Computed values

compound; symmetry; case; method; remark; result; expt.
BaSrRu2O6; No. 44; ε_biax = -2% in the (001) plane; DFT (LDA); -; "lattice parameter along the a axis 5.398 Å; unit-cell parameter b 7.627 Å; c-axis length 5.649 Å; theoretical density 7.470 g/cm^3; mean nearest-neighbour distance 2.062 Å; shortest Ru nearest-neighbour distance 1.917 Å"; -
half-Heusler TiPtGe; F-43m; -; PBE0; -; theoretical band-gap energy 2.28 eV; -
ordered Ge0.25Si0.75; No. 115; ε_biax = +2% in the (100) plane; DFT-PBE; without LO-TO splitting; highest Γ-point phonon frequency 467 cm-1; Ge0.25Si0.75 (diamond-type random alloy, Fd-3m): highest zone-centre phonon 502 cm⁻¹ (film, 300 K, Raman scattering)
LiRh3Fe2O8; R3m; -; DFT-r2SCAN; -; maximum local spin moment 4.030 μB; -